ZrCd3 [I4/mmm] by DFT-r2SCAN => volume per atom 21.1 Å³ per atom [observed: ZrCd3 (P4/mmm): volume 20.99 Å³/atom (diffraction)]
alpha-germanium(IV) nitride, +3.6% [0001] uniaxial strain by DFT-PBEsol => volume per atom 12.7 Å³ per atom
trigonal sulphur (S) [P3<sub>1</sub>21] by PBE+D3(BJ) => volume per atom 23.8 Å³ per atom [observed: S (Fddd): volume 25.32 Å³/atom (diffraction)]
In4PAs3 [R3m] by LAK => volume per atom 29.1 Å³ per atom
cubic Sn<sub>2</sub>LaNaO<sub>6</sub> [Fm-3m] by DFT (LDA) => volume per atom 12.8 Å³ per atom
β-molybdenum ditelluride, (001) biaxial strain, ε = +3% by PBE+D3(BJ) => volume per atom 25.1 Å³ per atom [observed: unstrained MoTe2 (P63/mmc): volume 24.96 Å³/atom (diffraction)]
orthorhombic WMoO<sub>5</sub> [Pmc2<sub>1</sub>] by DFT-PBEsol => volume per atom 16.7 Å³ per atom
ScAs [F-43m] by DFT-PBEsol => volume per atom 27.5 Å³ per atom [observed: ScAs (Fm-3m): volume 20.39 Å³/atom (diffraction)]
trigonal AlGaInP<sub>3</sub> [P3m1] by PET-OMat-S (machine-learned potential) => volume per atom 22.6 Å³ per atom
monoclinic Al<sub>6</sub>GaSbAs<sub>6</sub> [Cm] by DFT-PBEsol => volume per atom 23.7 Å³ per atom
MgNb2O5 [Cmcm] by DFT-PBEsol => volume per atom 12.3 Å³ per atom
RuAg [Cmmm], at 6 GPa by MACE-MPA-0 (machine-learned potential) => volume per atom 15.4 Å³ per atom
wurtzite GaN [P63mc], -1% uniaxial strain along [0001] by GFN1-xTB (tight binding) => volume per atom 12.9 Å³ per atom [observed: unstrained GaN (P63mc): volume 11.52 Å³/atom (diffraction)]
cubic AuFe<sub>3</sub> [Pm-3m] by DFT (LDA) => volume per atom 12.2 Å³ per atom
tetragonal MoGa<sub>2</sub>O<sub>6</sub> [P4<sub>2</sub>/mnm] by DFT-PBE => volume per atom 10.7 Å³ per atom
rhombohedral In<sub>5</sub>Zn [R32] by optB88-vdW => volume per atom 26.5 Å³ per atom
hexagonal zirconium monosilicide (ZrSi) [P6<sub>3</sub>/mmc] by PBE+D2 => volume per atom 23.8 Å³ per atom [observed: ZrSi (Cmcm): volume 17.49 Å³/atom (diffraction)]
BP [P63/mmc] by DFT (LDA) => volume per atom 15.5 Å³ per atom [observed: BP (F-43m): volume 11.77 Å³/atom (diffraction)]
cubic CdPtBa<sub>2</sub>C<sub>6</sub> [Fm-3m] by MACE-MPA-0 (machine-learned potential) => volume per atom 17.9 Å³ per atom
hexagonal silicon carbide (SiC) [P6<sub>3</sub>/mmc] by DFT-PBEsol => volume per atom 10.9 Å³ per atom [observed: SiC (R3m): volume 10.33 Å³/atom (diffraction)]
orthorhombic LaAgI<sub>4</sub> [Pmc2<sub>1</sub>] by PET-MAD-S 1.6 (machine-learned potential) => volume per atom 39.6 Å³ per atom
monoclinic selenium (Se) [C2/m] by r2SCAN+D4 => volume per atom 22.5 Å³ per atom [observed: Se (P21/c): volume 28.47 Å³/atom (173 K, diffraction)]
monoclinic Al<sub>3</sub>Ga<sub>2</sub>YN<sub>6</sub> [Cm] by DFT-PBEsol => volume per atom 11.9 Å³ per atom
B2 AlRh [Pm-3m] by SevenNet-l3i5 (machine-learned potential) => volume per atom 13.6 Å³ per atom
CsCl-type cesium auride, at 2 GPa by DFT-PBEsol => volume per atom 32.8 Å³ per atom [observed: CsAu (Pm-3m) at ambient pressure: volume 38.60 Å³/atom (293 K, diffraction)]
orthorhombic MoTiS<sub>5</sub> [Pmn2<sub>1</sub>], at 1 GPa by PET-MAD-S 1.6 (machine-learned potential) (remark: doubtful: it relaxed to a cell whose proportions differ from the given one's by over 8%) => volume per atom 24.7 Å³ per atom
hexagonal In<sub>2</sub>MgGeO<sub>6</sub> [P-6m2], at 4 GPa by DFT (LDA) => volume per atom 11.3 Å³ per atom
tetragonal zirconium silicon telluride (ZrSiTe) [P4/nmm], -1% [110] uniaxial strain by r2SCAN+rVV10 (remark: doubtful: it relaxed to a cell whose proportions differ from the given one's by over 8%) => volume per atom 22.4 Å³ per atom [observed: unstrained ZrSiTe (P4/nmm): volume 21.58 Å³/atom (diffraction)]
ZnGeN2 [P3m1] by PBE+D3(BJ) => volume per atom 11.7 Å³ per atom [observed: ZnGeN2 (Pna21): volume 11.40 Å³/atom (diffraction)]
Na6TaNbO16 [C2] by SevenNet-l3i5 (machine-learned potential) => volume per atom 13.5 Å³ per atom
rhombohedral BiSb<sub>3</sub>Se<sub>3</sub>Te<sub>3</sub> [R3m] by PBE+D3(BJ) => volume per atom 29.2 Å³ per atom
orthorhombic Ni<sub>2</sub>Y<sub>3</sub>Si<sub>3</sub> [Cmcm] by DFT-PBE => volume per atom 18.2 Å³ per atom